DFT results

We ran r2SCAN meta-GGA on Y3Ni2Ge3Si (space group Cm, monoclinic) and found that its mean atomic volume is 19 Å³/atom.
We ran r2SCAN meta-GGA on LiCa9 (space group R-3m) and found that its formation enthalpy is 0.0 eV atom⁻¹.
We ran r2SCAN meta-GGA on Fe3Co3Pd2 (space group R-3m, rhombohedral) and found that its mean atomic volume is 13 Å³/atom.
When chromium(II) oxide (CrO) (space group R-3m, rhombohedral) is calculated with HSE06 hybrid DFT, the calculated energy gap is 0.1 eV.
We ran GGA-PBE on ilmenite silver bismuthate and found that its mean atomic volume is 15 Å³/atom. Measurements on it find a volume of 14.81 Å³/atom (diffraction).
We ran r²SCAN+U on Li2ZnV3O8 (space group R3, rhombohedral) (remark: the magnetic order is undecided) and found that its total magnetic moment per atom is 0.2 μB per atom.
We ran RPBE on HoSeF (space group P4/nmm, tetragonal) (compare: structure) (remark: 4f levels left out) and found that its RPBE equilibrium volume is 18.29 Å³/atom and its RPBE formation energy is -2.707 eV atom⁻¹.
We ran r2SCAN meta-GGA on Pd6As2Se11 (space group P1, triclinic) and found that its mean atomic volume is 25 Å³/atom.
When Fe5O8 (space group C2/m, monoclinic) is calculated with r²SCAN+U, the mean atomic volume is 11 Å³/atom.
We ran r2SCAN meta-GGA on LiCa2Mg (space group Pm-3m, cubic) and found that its total magnetic moment per atom is 0.0 μB per atom.
We ran HSE06 hybrid DFT on LiBaCl3 (space group R-3c) and found that its calculated energy gap is 6.2 eV.
When ThMnNi4 (space group Cmmm) (double counting: fixed, kelvin: 600) is calculated with PBEsol+DMFT at 600 K with a fixed double counting, paramagnetic, the calculated paramagnetic-phase band gap from dynamical mean-field theory is 0.0 eV, the largest long-lived local moment along one axis in paramagnetic DMFT is 3.3 μB and the highest DMFT-calculated instantaneous local moment along the quantization axis is 3.53 μB.